First-principles data

formula  symmetry  case  theory  remark  result  experiment
natisite-type Na2TiGeO5  -  -  HSE  -  computed largest spacing between adjacent energy levels near the Fermi level 5.371 eV; computed electronic gap between occupied and empty levels 5.371 eV  -
K2BaCuN6O12  Fmmm  -  N12  doubtful  computed largest spacing between adjacent energy levels near the Fermi level 0.884 eV  -
monoclinic Zn3Ta2O8 (zinc tantalum oxide)  C2/c  Zn-site B (site 2 of 2), sublattice concentration 1/6  HSE  -  computed largest spacing between adjacent energy levels near the Fermi level 3.709 eV; computed electronic gap between occupied and empty levels 1.167 eV; net spin magnetization integrated over the cell 1 μB; max. atomic spin moment ms 0.391 μB  undoped Zn3Ta2O8 (C2/c): band gap 4.5 eV (powder, UV-Vis diffuse reflectance)
In5P3S3  Pm  lead dopant on an indium site (PbIn) (next to 1 P and 3 S), 1-in-15 replacement  LDA  doubtful: the moment doesn't fit the electron count, so bands are partly filled on this k-mesh  computed largest spacing between adjacent energy levels near the Fermi level 0.333 eV; computed electronic gap between occupied and empty levels 0.000 eV  -